DFT results

Formula & Space group & Case & lab value & Functional & Volume [Å3/atom] \\
\hline
ε-InSe & - & - & - & PET-OMAD-S+D3(BJ) (machine-learned potential) & 27 \\
tetragonal Ga$_2$InSb$_3$ & I$\bar{4}$m2, no. 119 & - & - & PET-OMAD-S (machine-learned potential) & 30 \\
Y3AuZn2 & P4/mmm & - & - & AM05 & 22 \\
AuCuAl & Ama2 & - & - & r2SCAN meta-GGA & 14 \\
CsCl-type BaTe & - & - & BaTe (Fm-3m): volume 42.62 Å³/atom (diffraction) & rVV10 & 39 \\
hexagonal BMg$_2$N$_3$Zn & P6$_3$/mmc, no. 194 & - & - & r2SCAN meta-GGA & 12 \\
rhombohedral In$_7$P$_4$Sb$_3$ & R3m, no. 160 & - & - & r2SCAN meta-GGA & 30 \\
cubic AlNb$_2$W & Fm$\bar{3}$m, no. 225 & - & - & MS2 & 17 \\
orthorhombic O$_7$Sr$_2$Ta$_2$ & Cmcm, no. 63 & - & O7Sr2Ta2 (Cmc21): volume 13.84 Å³/atom (diffraction) & r2SCAN meta-GGA & 14 \\
cubic Al$_3$In$_5$Pd$_4$ & P$\bar{4}$3m, no. 215 & - & - & PET-OMAD-S (machine-learned potential) & 20 \\
orthorhombic AgAuPd$_2$Sc$_2$ & Amm2, no. 38 & - & - & r²SCAN+SOC & 18 \\
metacinnabar (HgS) & - & +1% strain applied along the [001] axis & unstrained HgS (F-43m): volume 25.05 Å³/atom (diffraction) & HSEsol & 25 \\
cubic NbOsSb & F$\bar{4}$3m, no. 216 & - & - & DFT (PBEsol) & 20 \\
SiGe & Fmmm & at 3 GPa & - & PET-OMAD-S (machine-learned potential) & 22 \\
CaPtN & P42/mmc & +4.5% biaxial strain in the (110) plane & - & PET-MAD-S 1.6 (machine-learned potential) & 18 \\
tetragonal Hg$_2$S$_5$Sn$_2$Zn & I$\bar{4}$m2, no. 119 & - & - & DFT (PBEsol) & 26 \\